formula, symmetry, case, expt., theory, remark, result
Na2Pd3O4, Immm, "neutral Na vacancy, 36-atom cell", -, r²SCAN+rVV10, doubtful, net spin magnetic moment per cell 0.333 μ_B; maximum local spin moment 0.050 μ_B
yttrium scandium aluminum nitride Y2Sc4AlN7, No. 166, "neutral N monovacancy (site 2 of 4), simulation box of 42 atoms", -, r2SCAN, -, mean outward displacement of first-shell atoms from the defect site 0.103 Å; displacement d_max of the most displaced host atom 0.104 Å
Pt(001) surface, -, 9.8 Å thick layer, Pt (Fm-3m): mean surface energy = 2.49 J/m² (by extrapolating the liquid's surface tension to 0 K), r²SCAN+SOC, -, surface energy γ 2.1 J/m^2
silver copper sulfide AgCuS, No. 62, -, -, PBEsol, -, enthalpy of formation -0.1 eV per atom
strontium copper bismuth selenide SrCuBiSe3, No. 11, "(010)-oriented surface, 8.2 Å thick layer", -, HSE06, -, calculated E_g^dir 1.920 eV
TaPd2Cu, P4/mmm, "(110) surface, 6.0 Å film", -, HSE06, doubtful, DOS near E_F (about ±0.2 eV) 0.381 states/eV per atom
BiSb5SeTe8, No. 1, "neutral Te monovacancy (site 3 of 8), 30-atom host supercell, chemical potentials taken from the elemental phases", -, PET-OMat-S+D3(BJ) (machine-learned potential), -, E_f 1.8 eV
intermetallic SrPtZn, No. 62, "substitutional Pd impurity at the Pt site, on 1 of 8 sublattice sites", -, PET-MAD-S 1.6 (machine-learned potential), -, substitution energy 0.6 eV